With r2SCAN meta-GGA, we obtain for CoZn (P6̄m2) a bulk modulus of 152 GPa. With r2SCAN meta-GGA, we obtain for YScMnNiIr (P2₁/c) a largest atomic moment of 3.75 μB, a magnetisation of 0.00 T, a size of the spin polarisation at Fermi level of 0.00 % and a lead of parallel spins over the best other order of -95 meV per magnetic atom. Calculations on BiAl3O6 (C2/m) with r2SCAN+rVV10 yield a computed least direct gap of 3.25 eV. With r2SCAN meta-GGA, we obtain for MoCrRh₅Pt (Amm2) a density of 12.72 g/cm³, a cohesive energy of 5.46 eV/atom and a states at Fermi level of 1.044 per eV per atom. With r2SCAN+rVV10, we obtain for Tm4OsTe3 (I4/mmm) a formation energy of -1.04 eV/atom. Calculations on LiAlB₄C₄ (P2₁/c) with r2SCAN meta-GGA yield a density of 2.49 g/cm³, an energy above competing phases of 38 meV/atom and a cohesive energy of 6.23 eV/atom. Calculations on AgNbSiS₄ (P2₁/c) with r2SCAN+rVV10 yield a density of 3.72 g/cm³, an energy above competing phases of 46 meV/atom, a cohesive energy of 4.69 eV/atom and a states at Fermi level of 0.26 per eV per atom. With r2SCAN+rVV10, we obtain for Mg₄Te₃S (Pmm2) a density of 3.51 g/cm³, an energy above competing phases of 44 meV/atom and a cohesive energy of 3.38 eV/atom. Calculations on Sr₄CoN₃ (P2/m) with r2SCAN meta-GGA (remark: the magnetic order is undecided) yield a magnetic moment of 0.00 μB/atom. Calculations on Ca₂LaYMg₂Ta₂O₁₂ (P1) with r2SCAN meta-GGA yield a density of 6.26 g/cm³, an energy above competing phases of 1 meV/atom and a cohesive energy of 6.69 eV/atom. Calculations on Mn₃Ir₈PtB₄ (R3m) with r2SCAN meta-GGA yield a computed band gap of 0.00 eV. Calculations on CrSeAt (Pmmn) with r2SCAN+rVV10 fit to orders, Monte Carlo yield an ordering temperature by the fit to orders of 208 K. In experiments on MnCr2O4 (Fd-3m), the band gap is 2.5 eV (single crystal, 10 K, optical conductivity onset from reflectivity). Calculations on spinel MnCr₂O₄ with HSE06 hybrid DFT yield a computed least direct gap of 4.19 eV. Calculations on Fe₂Rh₃Si (P4/mmm) with r2SCAN meta-GGA yield a formation energy of -0.42 eV/atom. With r2SCAN meta-GGA, we obtain for MoNi₄P (C2/m) (remark: the magnetic order is undecided) a magnetic moment of 0.15 μB/atom. Calculations on VSi₁₉CN₂₉H₁₀ (P1) with r2SCAN meta-GGA yield a shear modulus of 93 GPa and a Young's modulus of 217 GPa. With r2SCAN+rVV10, we obtain for Ag3RuCl6 (R-3) a formation energy of -0.71 eV/atom. With r2SCAN meta-GGA, we obtain for the (110) surface of NaCaP (P4/nmm) a surface energy of 0.56 J/m2. With r2SCAN+rVV10, we obtain for a (112̄0)-oriented surface of In₂SnTe (R3m) a surface energy of 0.41 J/m2. Calculations on the (10-12) surface of MnFeGe (P-3m1) with r2SCAN meta-GGA yield a surface energy of 1.30 J/m2. Calculations on TaGe (Cmcm) with r2SCAN meta-GGA yield a magnetic moment of 0.00 μB/atom. With r2SCAN meta-GGA, we obtain for Zr2Mn5Sn3 (P4mm) a computed band gap of 0.00 eV. Calculations on a (102)-oriented surface of ZrSnS₃ (Pnma) with r2SCAN meta-GGA yield a surface energy of 0.15 J/m2. Measurements on VO2 (P21/c) find a density of 4.65 g/cm³. Calculations on VO2 (I41/amd) with r2SCAN+U yield a density of 4.19 g/cm³ and an energy above competing phases of 63 meV/atom. With r2SCAN meta-GGA, we obtain for Cd₃Cr₉S₁₆ (P4̄m2) a formation energy of -1.00 eV/atom. Calculations on mullite-type Bi₂Ga₄O₉ with G₀W₀@r2SCAN yield a computed excess of the least direct gap over the band gap by G0W0, before the exciton of 0.02 eV. Calculations on TiWN3 (Cm) with r2SCAN meta-GGA yield a magnetic moment of 0.00 μB/atom. With r2SCAN+DMFT at 600 K, we obtain for Li₂VMo₃N₆ (P6₃/mcm) (double counting: following, bands: r2scan, kelvin: 600) a magnetic ions' share of the states at the poorer edge of the gap by DMFT, taken as 0 if there is no gap or a wide band sets it of 0.00 %. With r2SCAN+rVV10, we obtain for Nb₂Se₅ (P2₁/m) a density of 6.21 g/cm³, an energy above competing phases of 29 meV/atom, a cohesive energy of 4.73 eV/atom and a states at Fermi level of 0.26 per eV per atom. Calculations on GaCrMoTe₄ (Cm) with r2SCAN+rVV10 yield a volume of 26.0 Å³/atom. With HSE06 hybrid DFT, we obtain for Si2ON2 (Cmc21) a computed least direct gap of 6.60 eV. With r2SCAN meta-GGA, we obtain for Nb₃VN₄ (P6₃/mmc) a formation energy of -1.31 eV/atom.